1. RhPtCa2Si2 in P2_1/m, no. 11, +1.5% (001) biaxial strain: DFT-PBEsol mean atomic volume 19.7 Å^3/atom
2. CrCdO2 in R-3m: DFT-r2SCAN mean atomic volume 12.8 Å^3/atom
3. TiHfMg2N4 in P1, no. 1: DFT-HSE06 mean atomic volume 10.4 Å^3/atom
4. TaInCd2O6 in R3, no. 146: DFT-r2SCAN mean atomic volume 12.6 Å^3/atom
5. Ir4Mg2SrSi4 in I-42m, no. 121: MS0 mean atomic volume 17.8 Å^3/atom
6. C13H10N4O5 in C2, at 1.5 GPa: r2SCAN+D3(BJ) mean atomic volume 8.9 Å^3/atom; vs measured: C13H10N4O5 (C2) at ambient pressure: volume 9.89 Å³/atom (120 K, diffraction)
7. CuLuBaTe3 in Cmcm, no. 63: PET-OMAD-S (machine-learned potential) mean atomic volume 29.5 Å^3/atom
8. Zn5HgS5Se in P3m1, no. 156, -1.6% [0001] uniaxial strain: DFT-r2SCAN mean atomic volume 20.9 Å^3/atom
9. ThCr2Si2-type Rh2BaAs2: PET-MAD-S 1.6 (machine-learned potential) mean atomic volume 21.5 Å^3/atom
10. AuAgK2S2 in P-6m2, no. 187, P-6m2 ordering, 0% unlike pairs: PET-OMat-S (machine-learned potential) mean atomic volume 25.9 Å^3/atom
11. Cd4STe3 in R3m, no. 160: Stillinger-Weber (force field) mean atomic volume 31.5 Å^3/atom
12. TaLiO3 in P4/mbm, no. 127: rVV10 mean atomic volume 11.7 Å^3/atom; vs measured: TaLiO3 (R3c): volume 10.56 Å³/atom (diffraction)
13. Al6Si5 in R-3c, +1% uniaxial strain along [0001]: PET-OMat-S (machine-learned potential) mean atomic volume 19.5 Å^3/atom
14. Ni9PtFe2 in Cmmm, no. 65, +1.5% [001] uniaxial strain: DFT-PBEsol mean atomic volume 11.0 Å^3/atom
15. Hg2Pb3S5 in I4/mmm, no. 139: HISS+SOC mean atomic volume 24.3 Å^3/atom
16. Mn4VTi in P-3m1, no. 164: DFT-HSE06 mean atomic volume 11.7 Å^3/atom
17. Zn3Pt12Cr in P4/mmm, no. 123: DFT-HSE06 mean atomic volume 14.7 Å^3/atom
18. SiO2 in Ama2, no. 40, 4 GPa: DFT-HSE06 mean atomic volume 13.7 Å^3/atom; vs measured: SiO2 (P3121) at ambient pressure: volume 12.56 Å³/atom (diffraction)
19. LaClAt2 in R3m, no. 160, +2% (0001) biaxial strain: rev-vdW-DF2 mean atomic volume 39.8 Å^3/atom
20. Ti3TaSi4C8 in R3m, no. 160, 2 GPa: DFT-PBEsol mean atomic volume 11.6 Å^3/atom
21. ZnCrTi2 in P4/mmm, no. 123: DFT-r2SCAN mean atomic volume 14.6 Å^3/atom
22. CuSb in P21/m, at 8 GPa: DFT-PBEsol mean atomic volume 17.0 Å^3/atom
23. CuCoLa2Ge2 in P-6m2, no. 187: PET-OMat-S (machine-learned potential) mean atomic volume 21.7 Å^3/atom
24. cubic antiperovskite Sr3SiO: DFT-PBEsol mean atomic volume 24.9 Å^3/atom; vs measured: Sr3SiO (Pnma): volume 25.54 Å³/atom (diffraction)
25. cubic WO3, 20 GPa: PET-OMat-S (machine-learned potential) mean atomic volume 13.3 Å^3/atom; vs measured: WO3 (P21/c) at ambient pressure: volume 13.24 Å³/atom (diffraction)
26. ZnHgPb2Se4 in Pmmm, no. 47: vdW-DF2 mean atomic volume 29.5 Å^3/atom
27. Mo3W4 in R-3m, no. 166, +2.4% (0001) biaxial strain: r2SCAN+SOC mean atomic volume 16.3 Å^3/atom
28. As2SO2 in P1, no. 1, P1 ordering, 67% unlike pairs: r2SCAN+D3(BJ) mean atomic volume 20.0 Å^3/atom
29. CdHgSeTe in P3m1, no. 156, -1.2% [1-100] uniaxial strain: PET-MAD-S 1.6 (machine-learned potential) mean atomic volume 32.2 Å^3/atom
30. Al3Cu2CoTaScLi in Pm, no. 6: PET-MAD-S 1.6 (machine-learned potential) mean atomic volume 15.0 Å^3/atom
31. SnCdAg2S2Se2 in Ama2, no. 40: DFT-PBEsol mean atomic volume 25.7 Å^3/atom
32. Pt3Ni3Mg2 in Pmmm: SevenNet-0 (machine-learned potential) mean atomic volume 13.9 Å^3/atom